Simulation summary

r2SCAN gives PtSiS (Pbca, No. 61) a largest principal value of the r2SCAN BTE lattice thermal conductivity tensor at 300 K of 37.35 W/mK, a phonon MFP at 50% of cumulative κL at 300 K from the Boltzmann transport equation with r2SCAN of 195.5 nm, an isotopically pure average lattice thermal conductivity at 300 K (r2SCAN, BTE) of 29.98 W/mK and a 4-phonon to total scattering rate ratio for heat-carrying modes (phonon BTE, r2SCAN, 300 K) of 4 %.
Experimentally, YVO4 (I41/amd) has a band gap of 3.8 eV (zircon, single crystal, optical absorption and reflectance). r2SCAN predicts that YVO4 (I4_1/amd, No. 141) has a calculated band gap of 3.3 eV.
r2SCAN gives CaMgGe (P4/nmm, No. 129) a total magnetic moment per atom of 0.0 μB per atom.
r2SCAN+rVV10 gives Ba2CaBr3Cl3 (P-62m) a total magnetic moment per atom of 0.0 μB per atom.
r2SCAN predicts that LiRhBeGe (F-43m, No. 216) has a formation energy of -0.4 eV atom⁻¹.
r2SCAN+rVV10 predicts that MgTe (Fm-3m, No. 225) has an electron density-of-states effective mass of 0.53 m₀, an electron effective mass in the lightest direction of 0.24 m₀, a largest principal value of the conduction-band effective mass tensor of 0.24 m₀, a vertical energy gap from the conduction band edge to the next band up of 2.52 eV, a DOS effective mass md* for holes of 4.10 m₀ and a smallest principal effective mass of holes of 0.58 m₀.
r2SCAN gives ThBe2Sn2 (P-3m1, No. 164) a theoretical density of 7.52 g cm⁻³, an energy above the convex hull of competing phases of 262 meV/atom, an atomisation energy per atom of 4.12 eV atom⁻¹ and a N(EF) of 0.18 per eV per atom.
r2SCAN+rVV10 gives GaGeSbTe4 (I-4, No. 82) a formation energy of -0.1 eV atom⁻¹.
In experiments on CsSnCl3 (Pm-3m), the volume is 33.35 Å³/atom (diffraction). r2SCAN+rVV10 gives cubic perovskite CsSnCl3 a cell volume per atom of 34 Å3/atom.
Measurements on PbIn2S4 (Pnma) find a volume of 22.13 Å³/atom (diffraction). r2SCAN+rVV10 predicts that PbIn2S4 (Pnma, No. 62) has a cell volume per atom of 22 Å3/atom.
phonons alone in PBEsol, at 300 K predicts that LuAl2GeSi (P3m1) has an electron λ_mfp(300 K) of 13.5 nm.
a learned potential, on a structure that the potential relaxed and DFT didn't predicts that K3HfTe3I (P6_3/mmc, No. 194) has a MLIP-relaxed volume (no DFT relaxation) of 36.21 Å3/atom, a ΔEf with both energy and relaxation from an ML potential instead of DFT of -1.248 eV atom⁻¹ and a MLP-predicted formation energy with respect to competing phases for a structure relaxed by the MLP only, without DFT of 46 meV/atom.
PBEsol gives PtTeSe (P3m1, No. 156) a smallest principal value of the phonon-limited resistivity tensor at 300 K of 20.97 μΩ cm, a ρ_max/ρ_min over crystal directions of 1.24, a resistivity due to phonon scattering at 77 K, calculated with Ziman's formula of 3.91 μΩ cm, a phonon-limited TCR at 300 K of 0.35 % per K, an electron mean free time in the Drude model at 300 K of 14.0 fs and a ħω_p (PBEsol) of 3.95 eV.
r2SCAN, from the optical spectrum gives BaBe2Si2 (I4/mmm, No. 139) a free-carrier plasma frequency ωp of 2.85 eV.
r2SCAN predicts that HfAu2 (I4/mmm) has a formation energy of -0.6 eV atom⁻¹.
In the lab, BP (F-43m) shows a band gap of 2.0 eV (300 K). HSE06 predicts that zinc-blende BP (F-43m) has a calculated band gap of 2.0 eV.